Calculated properties

- Li2CsICl2 [I-42m]: hybrid DFT (HSE06) ρ_calc 3.192 g/cm3, mean distance to the closest neighbouring atom 2.697 Å, lattice parameter a 6.158 Å, lattice parameter c 18.91 Å, ⟨dNN⟩ (Cs site, 8-fold coordination) 3.800 Å
- SrPdPO6 [P312]: hybrid DFT (HSE06) calculated band gap Eg 0.00 eV
- Ge2Ga2Se5 [P-3m1]: TM (remark: doubtful: it includes the strain energy of another functional's geometry) formation enthalpy -0.35 eV per atom
- Au3Ga [Immm]: optB86b-vdW formation enthalpy -0.09 eV per atom
- Y2SnTe4 [P-1], P-1 order: DFT (r2SCAN) (remark: doubtful) hole effective mass (harmonic mean over directions) 0.553 m_e
- Os4Rh5 [I4/mmm], on the lattice of Os4Pt5: DFT-PBEsol N(E) within ~0.2 eV of EF 0.880 states/eV per atom, modulus of rigidity (Hill average) 170.8 GPa, Hill-averaged Young's modulus 416.7 GPa, second-order elastic constant C11 472.0 GPa, second-order elastic constant C12 103.4 GPa, second-order elastic constant C13 160.8 GPa
- CdBr2, 2D sheet, +2% uniaxial strain in its plane, at right angles to a shortest lattice vector, other dimensions held: DFT (r2SCAN) (remark: without LO-TO splitting) ω_max(Γ) 177 1/cm
- W2Ta3Ni [P4/mmm], +2.25% shear strain between [001] and [100]: EAM (force field) total energy per atom referenced to zero strain 2.703 meV per atom, shearing stress (τ) 2.379 GPa
- C6Br4O6Ru2 [C2/m], +3.6% shear strain between [100] and [010]: r2SCAN+D3(BJ) calculated band gap Eg 2.58 eV
- C12H30I4N2 [C2/m]: DFT-PBEsol (remark: without LO-TO splitting) ω_max(Γ) 3081 1/cm [experiment: highest zone-centre phonon = 3011 cm⁻¹ (ATR infrared)]
- C10H14N4O3 [P-1], at 2 GPa: HSE06+D3(BJ) (remark: doubtful: the cell isn't fully relaxed) calculated Eg^dir 3.595 eV, hole effective mass (harmonic mean over directions) 5.552 m_e
- CsBe4P3 [P4/mmm]: MACE-MPA-0 (machine-learned potential) wavenumber of the lowest-lying optical phonon at the Brillouin zone centre (negative if imaginary) 72.87 1/cm
- Sn5Se6 [R-3m], +2% biaxial strain in the (0001) plane, other dimensions held: r2SCAN+rVV10 calculated band gap Eg 0.00 eV
- CeGa [Cmcm], -1% biaxial strain in the (001) plane: rMS-RPBEl calculated band gap Eg 0.00 eV
- Ru4O5 [Cmcm]: hybrid DFT (HSE06) volume 10.4 Å³ per atom
- In3AlSb4 [P2/m]: DFT (r2SCAN) N(E) within ~0.4 eV of EF 0.532 states/eV per atom